rVV10 predicts that tetragonal NOClF4 [I4cm] (under 4.5 GPa pressure) has a frequency of the lowest Γ-point optical mode (negative values denote imaginary frequencies) of 66.84 cm^-1.
PET-MAD-S 1.6 (machine-learned potential) predicts that monoclinic In5GaAsPSb4 [Cm] (remark: without LO-TO splitting) has a highest optical phonon frequency at Γ of 291 cm^-1.
LDA predicts that BaInSb [Cmc21] has a calculated VBM–CBM gap of 0.20 eV.
r2SCAN gives Ga2Al3As3Sb2 [Imm2] (+3% biaxial strain in the (001) plane) a strain energy per atom of 14.02 meV atom⁻¹ and an average in-plane stress (tensile positive) of 2.856 GPa.
SevenNet-l3i5 (machine-learned potential) predicts that monoclinic MgAgSe2O6 [C2/m] (-1.2% [100] uniaxial strain) (remark: without LO-TO splitting) has a highest optical phonon frequency at Γ of 847 cm^-1.
PBEsol gives pyrite-type CdO2 a V/N of 12.5 A^3/atom.
Experiment gives unstrained SnTe (rock salt, Fm-3m) a zone-centre TO phonon of 3.2 meV (4 K). LDA gives rock-salt SnTe [Fm-3m] (-2.25% uniaxial strain along [001]) (remark: without LO-TO splitting) a highest optical phonon frequency at Γ of 59 cm^-1.
r2SCAN predicts that tetragonal CaF2 [P4_2/mnm] has an energy relative to the fluorite phase of 87.42 meV atom⁻¹.
HSE06+D3(BJ) gives NbOCl2Br [C2/m] (at 8 GPa) a frequency of the lowest Γ-point optical mode (negative values denote imaginary frequencies) of -46.77 cm^-1.
PBEsol gives tetragonal Ti2CoAl8 [P4/mmm] (remark: without LO-TO splitting) a highest optical phonon frequency at Γ of 392 cm^-1.
r2SCAN+D3(BJ) gives triclinic Sb2OSeS [P1] (remark: without LO-TO splitting) a highest optical phonon frequency at Γ of 601 cm^-1.
HSE06 predicts that cubic W3Mn [Fm-3m] has a calculated VBM–CBM gap of 0.00 eV.
r2SCAN predicts that ZnIn2Se4 [P-42m] (+2% biaxial strain in the (001) plane, other dimensions held) (remark: without LO-TO splitting) has a highest optical phonon frequency at Γ of 204 cm^-1.
MACE-MPA-0 (machine-learned potential) gives TaTiGe2Si2 [C2/m] a G_H of 77.01 GPa, a Young's modulus (Voigt–Reuss–Hill average) of 195.0 GPa, a Hill-averaged Poisson ratio of 0.266, an aggregate compressional wave velocity V_P of 5.585 km/s, a polycrystalline transverse sound velocity of 3.154 km/s and a Debye temperature Θ_D from the average sound velocity of 420.0 K.
PBEsol predicts that rhombohedral SrGeTe2 [R-3m] has a frequency of the lowest Γ-point optical mode (negative values denote imaginary frequencies) of 68.54 cm^-1, an orientationally averaged electronic relative permittivity ε_r,∞ of 12.97 and a long-wavelength index of refraction (isotropic average) of 3.602.
WC predicts that tetragonal NbAuAl [I4mm] has an electronic DOS in a window of about ±0.2 eV centered on the Fermi energy of 0.573 states/eV per atom and a mean magnitude of the group velocity on the Fermi surface of 3.827 10⁵ m/s.
MACE-MPA-0 (machine-learned potential) predicts that tetragonal SrRuGa [P4/nmm] has a single-crystal elastic constant C44 of 17.98 GPa, a Hill-averaged Poisson ratio of 0.170, an aggregate compressional wave velocity V_P of 2.981 km/s, a polycrystalline transverse sound velocity of 1.879 km/s and a Debye temperature Θ_D from the average sound velocity of 210.8 K.
PET-OMAD-S (machine-learned potential) predicts that monoclinic PbSnSSe [P2_1/m] has a G_H of 24.24 GPa, a Young's modulus (Voigt–Reuss–Hill average) of 62.91 GPa, a Hill-averaged Poisson ratio of 0.297, an aggregate compressional wave velocity V_P of 3.472 km/s, a polycrystalline transverse sound velocity of 1.864 km/s and a Debye temperature Θ_D from the average sound velocity of 209.2 K.
HSE03 predicts that tetragonal RhIn2 [I4/mcm] has a bulk modulus B_0 of 37 GPa.
r2SCAN+rVV10 gives cubic CoN [F-43m] a calculated VBM–CBM gap of 0.00 eV.
HSEsol gives orthorhombic BaCaBi2O4I2 [Amm2] ((001) in-plane biaxial strain of +1%) a calculated VBM–CBM gap of 3.69 eV.
PBEsol predicts that cubic Ba2TiPtO6 [Fm-3m] (remark: without LO-TO splitting) has a highest optical phonon frequency at Γ of 751 cm^-1.
Experiment gives GaAl3N4 (alloy, P63mc) a band gap of 5.2 eV (film, doped, 295 K, photoluminescence). TPSS gives rhombohedral GaAl3N4 [R-3m] ((0001) in-plane biaxial strain of -3%) a calculated minimum vertical band gap of 4.398 eV.
HSE06 gives tetragonal Ti2VSi2 [P4/mbm] (+1% axial strain along [110] at fixed cross-section) an electronic DOS in a window of about ±0.2 eV centered on the Fermi energy of 0.360 states/eV per atom, a strain energy per atom of 1.545 meV atom⁻¹ and an axial stress under uniaxial loading (tensile positive) of 3.414 GPa.
RS-DDH+SOC predicts that orthorhombic CaPbHf2O6 [Imm2] has a calculated minimum vertical band gap of 4.669 eV.
Stillinger-Weber (force field) predicts that tetragonal Zn5SSe4 [I-4m2] has a bulk modulus B_0 of 70 GPa.
HSE06 predicts that cubic MgTaRh2 [Fm-3m] (remark: without LO-TO splitting) has a highest optical phonon frequency at Γ of 318 cm^-1.
HSE06 predicts that tetragonal LaAuAlSi2 [I4mm] has a V/N of 19.8 A^3/atom.
LDA predicts that hexagonal GaS (+3.6% shear, axes [1-100] and [0001]) has a strain energy per atom of 0.985 meV atom⁻¹ and a shear component of the stress tensor of 0.398 GPa.
G0W0+BSE predicts that rhombohedral CsIO3 [R3m] has an exciton binding energy (lowest direct state) of 0.881 eV, an E_opt (first bright exciton) of 4.154 eV and a n_BSE(589 nm) of 1.875.
sX-LDA gives NO2 [P-1] (at 2 GPa) a calculated VBM–CBM gap of 3.93 eV.
MACE-MPA-0 (machine-learned potential) predicts that tetragonal SrIn2Se4 [I422] has a V/N of 30.4 A^3/atom.